| Crystal | Space group | System | Method | Remark | Result | measured |
|---|---|---|---|---|---|---|
| HfZrTiS6 | R3 | - | rev-vdW-DF2 | - | theoretical band-gap energy 0.49 eV | - |
| ordered In0.5Ga0.5Se | - | Pb at the In position (Pb_In) in a sheet, 1 in 9 | GGA-PBE | - | theoretical largest energy gap near the Fermi level 0.947 eV; theoretical gap between the highest occupied and lowest unoccupied levels 0.000 eV | - |
| PtCo3 | Cmmm | - | GGA-PBEsol | - | net magnetization 1.35 μB/atom | - |
| ordered NbS1.5Te0.5 | Pmn21 | neutral Nb monovacancy (V_Nb) (5-fold site), 24-atom cell, from the pure elements | vdW-DF-cx | doubtful: it includes the strain energy of another functional's geometry | E_form 4.35 eV | - |
| L11 NiCu | R-3m | (10-10) surface, 5.7 Å film | EAM (force field) | - | surface energy γ 1.82 J m⁻² | - |
| beta-ZrNCl | - | - | optB88-vdW | - | directional harmonic mean hole mass ⟨1/m_h*⟩⁻¹ 0.918 m₀ | - |
| osbornite (TiN) | - | (0 0 1) slab, 6.4 Å film | rev-vdW-DF2 | doubtful: it includes the strain energy of another functional's geometry | surface energy γ 1.68 J m⁻² | - |
| La | - | (0001) film, about 9 Å thick | GGA-PBEsol | - | theoretical band-gap energy 0.00 eV | - |
| SnSiO4 | C2221 | (110) surface, 15.3 Å film | GGA-PBEsol | - | EA 5.72 eV | - |
| Co4Pd3 | C2/m | - | SevenNet-l3i5 (machine-learned potential) | - | incompressibility 164 GPa | - |
| ordered Hf0.25Ti0.75O2 | P3m1 | - | HSE | - | theoretical band-gap energy 4.97 eV | - |
| B1 TaC(0 0 1) surface | - | 11.1 Å film | revPBE | - | N(E) within ~0.2 eV of E_F 0.315 states/eV per atom | - |
| moncheite (PtTe2) | - | (10-10) slab, 7.0 Å film | r2SCAN+SOC | - | WF 4.90 eV | PtTe2 (1T, P-3m1): work function 4.65 eV (single crystal, (001) face, ultraviolet photoelectron spectroscopy) |
| CaCo4O8 | R-3m | - | GGA-PBE | doubtful | N(E) within ~0.4 eV of E_F 0.562 states/eV per atom; spin polarisation near the Fermi level -64.45 % | - |
| CdBeSeTe(11-20) surface | P3m1 | 12.5 Å film | LDA | - | EA 4.30 eV | - |
| Al2CS(11-20) surface | R3m | 6.9 Å film | PW91 | - | theoretical direct band gap 1.189 eV | - |
| BaAl2 | Fd-3m | neutral Ba monovacancy (V_Ba), 24-atom cell, Al-rich | r²SCAN | - | E_form 1.40 eV | - |
| antifluorite Mg2Sn | Fm-3m | (111) surface, 7.8 Å film | optB88-vdW | - | ionization energy 3.21 eV | - |
| In2GaAs2Sb | P3m1 | neutral As monovacancy (V_As) (next to 1 Ga and 3 In), 24-atom cell, from the pure elements | RPBE | - | E_form 2.25 eV | - |
| Ti4Nb3Al9 | P4/mmm | Zr at the Ti position (Zr_Ti) (site 3 of 3), 1 in 8 | GGA-PBEsol | - | substitution energy -0.15 eV | - |
| BaZnAsF | P4/nmm | - | GGA-PBEsol | - | cell length a 4.203 Å; lattice parameter c 9.450 Å | a = 4.235, c = 9.543 Å (powder XRD) |
| Cs2NiO2 | I4/mmm | (110) surface, 12.3 Å film | GGA-PBEsol | - | net magnetization 0.40 μB/atom | - |
| HfNbC2 | R-3m | Mo substituting for Nb, 1 in 7 | GGA-PBEsol | - | N(E) within ~0.4 eV of E_F 0.313 states/eV per atom | - |
| MgF2 | Pa-3 | - | GGA-PBE | - | volume per atom 10.5 A^3/atom | MgF2 (P42/mnm): volume 10.88 Å³/atom (diffraction) |